GGA-PBE run on TlAuI₄ (space group P2₁/c, monoclinic), two-dimensional structure, thickness 1 layer finished: valence band maximum below the vacuum level = 5.95 eV
r2SCAN+rVV10 run on Sb₂Te₃ (space group R3̄m, rhombohedral), two-dimensional structure, thickness 1 layer finished: valence band maximum below the vacuum level = 5.03 eV
PBE+D3(BJ) run on (0 0 1) KSbS₂ surface (space group C2/c, monoclinic), film thickness 14.8 Å finished: valence band maximum below the vacuum level = 4.84 eV
r²SCAN run on (112̄0) CuPt-ordered InAs₀.₅Sb₀.₅ surface, film thickness 8.9 Å finished: valence band maximum below the vacuum level = 4.96 eV
rSCAN run on (1 1 0) antifluorite Li₂S surface (space group Fm3̄m, cubic), film thickness 10.1 Å finished: valence band maximum below the vacuum level = 5.71 eV
HSE06@PBE run on (0 0 1) α-cristobalite SiO₂ surface (space group P4₁2₁2, tetragonal), film thickness 7.0 Å finished: valence band maximum below the vacuum level = 9.46 eV [experiment: SiO2 (amorphous): ionisation energy 9.4 eV]
GGA-PBEsol run on (1 0 0) polar orthorhombic HfO₂ surface (space group Pca2₁, orthorhombic), film thickness 5.2 Å finished: valence band maximum below the vacuum level = 7.44 eV
GGA-PBE run on (1 0 0) Te₅Se surface (space group P2, monoclinic), film thickness 5.8 Å finished: valence band maximum below the vacuum level = 5.30 eV
PBE+D3 run on (112̄0) ordered Zn₀.₅Hg₀.₅S₀.₅Te₀.₅ surface (space group R3m, rhombohedral), film thickness 6.5 Å finished: valence band maximum below the vacuum level = 5.34 eV
GGA-PBEsol run on (1 1 0) alpha-InCuSe₂ surface, film thickness 6.1 Å finished: valence band maximum below the vacuum level = 5.15 eV [experiment: InCuSe2 (I-42d): ionisation energy 5.65 eV (single crystal, (011) face, photoelectron spectroscopy)]
LDA run on (1 0 0) GeSiN₂O surface (space group P2₁, monoclinic), film thickness 4.8 Å finished: valence band maximum below the vacuum level = 7.29 eV
LDA run on (112̄0) TiKPBr surface (space group R3m, rhombohedral), film thickness 5.7 Å (remark: doubtful: the cells may differ in a second way, such as a distortion that only some of them made, so their differences needn't come from the stated change) finished: valence band maximum below the vacuum level = 3.63 eV
LAK run on GeBiSbSe₄, two-dimensional structure (remark: doubtful) finished: valence band maximum below the vacuum level = 5.79 eV
GGA-PBEsol run on (0 0 1) orthorhombic ScLaO₃ surface, film thickness 8.5 Å finished: valence band maximum below the vacuum level = 5.68 eV
LDA run on (0 0 1) rock-salt PbS surface (space group Fm3̄m, cubic), film thickness 5.9 Å finished: valence band maximum below the vacuum level = 4.58 eV [experiment: PbS (Fm-3m): ionisation energy 5 eV (photoemission threshold)]
PBE0@PBE run on (112̄0) Zn₃S₂Se surface (space group P3m1, trigonal), film thickness 3.9 Å finished: valence band maximum below the vacuum level = 7.15 eV
LDA run on (0 1 0) ZrPbS₃ surface (space group Pnma, orthorhombic), film thickness 5.6 Å finished: valence band maximum below the vacuum level = 5.66 eV
PBE+D3 run on (112̄0) SbBN₂ surface (space group R3m, rhombohedral), film thickness 8.6 Å (remark: doubtful: the cells may differ in a second way, such as a distortion that only some of them made, so their differences needn't come from the stated change) finished: valence band maximum below the vacuum level = 4.49 eV
r²SCAN run on (1 1 0) zinc-blende CuI surface, film thickness 14.8 Å finished: valence band maximum below the vacuum level = 4.81 eV [experiment: CuI (F-43m): ionisation energy 6 eV (photoemission threshold)]
LDA run on (0 0 1) Si surface, H-passivated thin film, t = 8.2 Å finished: valence band maximum below the vacuum level = 5.23 eV
GGA-PBEsol run on (0 0 1) Al₄GeO₈ surface (space group C2/m, monoclinic), film thickness 7.6 Å finished: valence band maximum below the vacuum level = 6.66 eV
revPBE run on (0001) rhombohedral In₂O₃ surface, film thickness 7.3 Å finished: valence band maximum below the vacuum level = 6.59 eV [experiment: In2O3 (Ia-3): ionisation energy 8.15 eV]
r2SCAN+D3(BJ) run on ordered AlTe₀.₅Se₀.₅ (space group R3m, rhombohedral), two-dimensional structure, number of layers: 4 (remark: doubtful) finished: valence band maximum below the vacuum level = 5.52 eV
GGA-PBEsol run on FeTi2P2Cl2 (space group Cm), (010) surface, 8.2 Å film (remark: doubtful) finished: valence band maximum below the vacuum level = 4.49 eV
rev-vdW-DF2 run on β-GaTe, two-dimensional structure, number of layers: 3 finished: valence band maximum below the vacuum level = 4.96 eV [experiment: GaTe (C2/m): ionisation energy 4.95 eV]
GGA-PBE run on (0 1 0) ordered AlP₀.₅As₀.₂₅Sb₀.₂₅ surface (space group Cm, monoclinic), film thickness 8.1 Å finished: valence band maximum below the vacuum level = 5.35 eV
LDA run on (112̄0) wurtzite MgTe surface, film thickness 20.5 Å finished: valence band maximum below the vacuum level = 6.04 eV
HSE06@PBE run on Hf2Zr2P4ICl3, sheet (remark: doubtful: the step to a band edge, which was taken from another method's bands, may not hold here) finished: valence band maximum below the vacuum level = 5.99 eV
PBE+D3(BJ) run on (1 1 0) Ba₂S₃ surface (space group I4₁md, tetragonal), film thickness 4.3 Å finished: valence band maximum below the vacuum level = 4.31 eV
GGA-PBEsol run on (1 0 0) TiSrBaO₄ surface (space group I4mm, tetragonal), film thickness 9.8 Å finished: valence band maximum below the vacuum level = 3.80 eV
r²SCAN run on (112̄0) TaSiC₂ surface (space group R3m, rhombohedral), film thickness 6.4 Å finished: valence band maximum below the vacuum level = 4.36 eV
GGA-PBE run on Sb₂Se₂Te (space group R3m, rhombohedral), two-dimensional structure, number of layers: 2 (remark: doubtful) finished: valence band maximum below the vacuum level = 5.48 eV